Calculated properties

2H-SiC (space group P63mc), +1% uniaxial strain along [0001], other dimensions held
functional: GGA-PBE
remark: without LO-TO splitting
maximum zone-center phonon frequency (no LO-TO splitting): 799 cm^-1
experimental value: unstrained SiC (3-layer polytype, F-43m): highest zone-centre phonon 795 cm⁻¹ (Raman)

Re (space group P63/mmc)
functional: GGA-PBEsol
remark: without LO-TO splitting
maximum zone-center phonon frequency (no LO-TO splitting): 178 cm^-1

HfBaO2S (space group P4/mmm)
functional: MACE-MPA-0 (machine-learned potential)
remark: without LO-TO splitting
maximum zone-center phonon frequency (no LO-TO splitting): 358 cm^-1

Li2CSe3 (space group C2/m)
functional: SevenNet-0 (machine-learned potential)
remark: without LO-TO splitting
maximum zone-center phonon frequency (no LO-TO splitting): 704 cm^-1

ordered In0.5Al0.5P (space group P-4m2), -1% (001) biaxial strain
functional: GGA-PBEsol
remark: without LO-TO splitting
maximum zone-center phonon frequency (no LO-TO splitting): 430 cm^-1

GaSe, 2D slab
functional: r2SCAN+D3(BJ)
remark: without LO-TO splitting
maximum zone-center phonon frequency (no LO-TO splitting): 318 cm^-1

PbSrCl4 (space group R-3m), +3% [11-20] uniaxial strain
functional: GGA-PBE
remark: without LO-TO splitting
maximum zone-center phonon frequency (no LO-TO splitting): 173 cm^-1

HfSTe, 2D slab, +2% equibiaxial in-plane strain
functional: GGA-PBE
remark: without LO-TO splitting
maximum zone-center phonon frequency (no LO-TO splitting): 269 cm^-1

h-BN, +0.75% [0001] uniaxial strain
functional: rev-vdW-DF2
remark: without LO-TO splitting
maximum zone-center phonon frequency (no LO-TO splitting): 1345 cm^-1
experimental value: unstrained BN (hexagonal, AA' stacking, P63/mmc): highest zone-centre phonon 1366 cm⁻¹ (Raman spectroscopy)

Nb3Ta2CN4 (space group Amm2)
functional: PET-OMat-S (machine-learned potential)
remark: without LO-TO splitting
maximum zone-center phonon frequency (no LO-TO splitting): 640 cm^-1

ordered W0.75Mo0.25O3 (space group P4), -2% (001) biaxial strain
functional: PET-OMAD-S (machine-learned potential)
remark: without LO-TO splitting
maximum zone-center phonon frequency (no LO-TO splitting): 1049 cm^-1

Al2InBP4 (space group P3m1), -0.75% [0001] uniaxial strain
functional: PET-OMAD-S (machine-learned potential)
remark: without LO-TO splitting
maximum zone-center phonon frequency (no LO-TO splitting): 682 cm^-1

AlYN2 (space group R-3m)
functional: GGA-PBEsol
remark: without LO-TO splitting
maximum zone-center phonon frequency (no LO-TO splitting): 671 cm^-1

HfSSe (space group P3m1), -1.5% uniaxial strain along [1-100]
functional: rev-vdW-DF2
remark: without LO-TO splitting
maximum zone-center phonon frequency (no LO-TO splitting): 305 cm^-1

WMoSe2Te2 (space group P-6m2), +2.4% biaxial strain in the (0001) plane
functional: rev-vdW-DF2
remark: without LO-TO splitting
maximum zone-center phonon frequency (no LO-TO splitting): 320 cm^-1

zinc blende GaAs (space group F-43m), +3% (001) biaxial strain
functional: optB88-vdW
remark: without LO-TO splitting
maximum zone-center phonon frequency (no LO-TO splitting): 242 cm^-1
experimental value: unstrained GaAs (F-43m): highest zone-centre phonon 269.1 cm⁻¹ (polycrystal, 295 K, micro-Raman)